First-principles data

- barium palladium silver antimonide (BaPdAgSb$_2$) [P4/nmm, #129], neutral antisite Sb on the Ag sublattice, 30-atom cell: PBEsol average DOS within approximately ±0.4 eV of the Fermi level 0.364 states/eV per atom
- Ac3O4I [P4/mmm], Se substituting for I, 1 in 4: HSE12 calculated maximum gap around the Fermi energy 3.548 eV, calculated energy separation between the highest filled and lowest empty states 0.000 eV, M$_{tot}$ per cell 1 Bohr magnetons, highest spin moment of any atom 0.794 Bohr magnetons
- ordered In$_{0.75}$Al$_{0.25}$As [Pm, #6], neutral As vacancy (site 2 of 8), 32-atom cell: HSE06 calculated maximum gap around the Fermi energy 0.406 eV, calculated energy separation between the highest filled and lowest empty states 0.000 eV
- Li4SrAs2 [R-3m], (11-20) surface, 8.7 Å film: HISS calculated lowest direct bandgap 1.922 eV
- Ge4Si3 [Imm2], In substituting for Si (site 6 of 6), 1 in 12: PET-OMat-S (machine-learned potential) substitution energy 0.76 eV
- Sr2TiPd3As4 [P-4m2]: PBEsol formation energy -0.87 eV atom⁻¹
- Sc-Ir-Co compound Sc$_2$IrCo [Fm-3m, #225], (110) face, 4.4 Å film: PBEsol WF 3.75 eV
- Heusler TiCo$_2$Sn [Fm-3m, #225]: LDA net magnetic moment μ 0.39 μB/atom [experiment: saturation moment per atom 0.49 μB]
- CuPbF6 [P-1], Al substituting for Cu, 1 in 4: PBEsol M$_{tot}$ per cell 2.074 Bohr magnetons, highest spin moment of any atom 0.661 Bohr magnetons
- manganese rhodium boride (Mn$_2$Rh$_6$B) [Fm-3m, #225], neutral B vacancy, 36-atom cell: HSE06 (remark: doubtful) M$_{tot}$ per cell 39.22 Bohr magnetons
- A15 Cr$_3$Ge, W on the Cr site, 1 in 24: PBEsol substitution energy 0.61 eV
- Ti5Ru4Pd [P4/mmm], (101) surface, 9.0 Å film: r²SCAN specific surface energy 2.74 J/m^2
- zinc copper tin oxide (ZnCuSn$_2$O$_6$) [R3, #146]: LDA net magnetic moment μ 0.10 μB/atom
- Sc-Pt-Zn compound ScPt$_6$Zn [P4/mmm, #123], Cd on the Zn site, 1 in 4: PBEsol substitution energy 0.65 eV
- indium selenide (In$_2$Se$_5$) [I4/m, #87], (100) face, 10.9 Å film: BLYP+D3 (remark: doubtful: it includes the strain energy of another functional's geometry) specific surface energy 0.44 J/m^2
- Ni-Fe compound Ni$_3$Fe [R-3m, #166], (11-20) face, 3.7 Å film: HSE12s (remark: doubtful: the run may have ended in a false, metastable or unconverged electronic or spin state) average DOS within approximately ±0.2 eV of the Fermi level 0.163 states/eV per atom, degree of spin polarisation around E$_F$ 31.25 %, highest spin moment of any atom 3.361 Bohr magnetons
- strontium palladium bismuth oxide (SrPdBi$_2$O$_6$) [R3, #146], Lu on the Sr site, 1 in 4: MVS calculated maximum gap around the Fermi energy 0.449 eV, calculated energy separation between the highest filled and lowest empty states 0.000 eV
- ordered PbSe$_{0.125}$S$_{0.125}$Te$_{0.75}$ [P-1, #2]: MACE-MPA-0 (machine-learned potential) G$_H$ 21.07 GPa, Hill-averaged Young's modulus 53.69 GPa, highest Γ-point phonon frequency of the simulation cell 147.6 1/cm, energy of mixing ΔE$_{mix}$ (reference states: Pb$_4$STe$_3$ and Pb$_4$SeTe$_3$, both in space group C2/m) 0.266 meV/atom, Poisson's ratio (Voigt–Reuss–Hill average) 0.274, longitudinal wave velocity of the polycrystalline aggregate 2.943 km/s
- La-Ru-Co compound La$_2$RuCo$_3$ [P6$_3$/mmc, #194], (10-10) face, 13.3 Å film: PBEsol average nearest-neighbor distance 2.594 angstrom, z$_{max}$ − z$_{min}$ of the slab's atomic positions 12.40 angstrom, minimum interatomic distance 2.339 angstrom
- rock-salt ZnO [Fm-3m], V substituting for Zn, 12.5% V: optPBE-vdW (remark: doubtful: the moment doesn't fit the electron count, so bands are partly filled on this k-mesh) M$_{tot}$ per cell 2.76 Bohr magnetons, highest spin moment of any atom 2.441 Bohr magnetons
- La-Co-Ga compound LaCo$_2$Ga$_5$ [Immm, #71], (100) face, 7.9 Å film: r2SCAN+rVV10 WF 4.43 eV
- CdHg$_2$Se$_2$Te [Cm, #8], Sb on the Te site, 1 in 6: PET-OMat-S (machine-learned potential) substitution energy 1.09 eV
- lanthanum hydride (La$_2$H$_5$) [I4$_1$/amd, #141], (110) face, 9.7 Å film: LDA (remark: doubtful: it includes the strain energy of another functional's geometry) specific surface energy 1.01 J/m^2
- GaAlSe3 [C2/m]: MACE-MPA-0+D3(BJ) (machine-learned potential) bulk modulus K 28 GPa